First-principles data

| formula | space group | system | measured | method | calculated smallest direct gap [eV] |
|---|---|---|---|---|---|
| LiNCO | R3m | - | - | PBE0@PBE | 7.225 |
| boron nitride | P6̄m2 | - | BN (hexagonal (layered), P63/mmc): smallest direct gap 6.42 eV (film, 300 K, photocurrent excitation spectroscopy) | PBE0@PBE | 6.527 |
| rutile tin dioxide | P4₂/mnm | - | band gap 3.6 eV (300 K, optical) | DFT-PBEsol | 0.837 |
| hexagonal diamond silicon | - | +1.5% (101̄0) biaxial strain | unstrained Si (Fd-3m): smallest direct gap 3.3 eV (approximate direct optical transition threshold) | GW (G0W0 from PBE) | 1.579 |
| B₂AsSb | P4̄m2 | -2.25% (001) biaxial strain | - | GW (G0W0 from PBEsol) | 1.462 |
| niningerite (magnesium sulfide) | - | - | - | GW (G0W0 from PBE) | 5.244 |
| GaSrSiH | P3m1 | - | - | DFT-PBE | 1.085 |
| antifluorite Rb2S | Fm-3m | - | - | GW (G0W0 from PBE) | 4.086 |
| InSc₂N₃ | P3̄m1 | - | - | HSEsol | 3.292 |
| zinc telluride | F4̄3m | [111] axis strained uniaxially by +1% | unstrained ZnTe (zinc blende, F-43m): band gap 2.25 eV | DFT-HSE06 | 2.220 |
| Zn₂BeS₂Se | P3m1 | -1.5% (0001) biaxial strain | - | HSE06@PBE | 3.075 |
| Au2S | Pn-3m | -1% biaxial strain in the (001) plane | - | HSE06@PBE | 2.570 |
| zinc blende boron phosphide | F4̄3m | [111] axis strained uniaxially by +1% | BP (F-43m): smallest direct gap 4.25 eV (film, photo- and electroreflectance) | GLLB-SC | 3.922 |
| rock salt lithium iodide | - | uniaxially strained by +2% along [001], zero transverse strain | unstrained LiI (Fm-3m): optical gap 5.94 eV (lowest exciton peak) | DFT-PBEsol | 4.227 |
| inverse perovskite lithium barium fluoride | - | at 4 GPa | LiBaF3 (Pm-3m) at ambient pressure: optical gap 10.08 eV (single crystal, VUV absorption edge) | DFT (LDA) | 6.654 |
| YKSe₂ | R3̄m | - | - | PBE0@PBE | 4.456 |
| O3-ScNaO₂ | R3̄m | at 4 GPa | - | GW (G0W0 from PBEsol) | 7.269 |
| ordered In₀.₅Al₀.₅Sb | P4̄m2 | - | - | DFT-HSE06 | 1.306 |
| YAlO₃ | P3m1 | - | - | HSE06@PBE | 4.813 |
| LiYSe2 | R-3m | - | - | HSE06@PBE | 3.684 |
| wurtzite InN | P63mc | at 15 GPa | InN (P63mc) at ambient pressure: band gap 0.69 eV | HSE06+D3(BJ) | 1.108 |
| ScYAlN3 | P3m1 | - | - | PBE0 | 3.307 |
| silicon carbide | P3m1 | - | SiC (cubic, F-43m): smallest direct gap 6.0 eV (300 K) | PBE0@PBE | 4.556 |
| B2NP | P-4m2 | +1% uniaxial strain along [001], other dimensions held | - | GW (G0W0 from PBEsol) | 1.379 |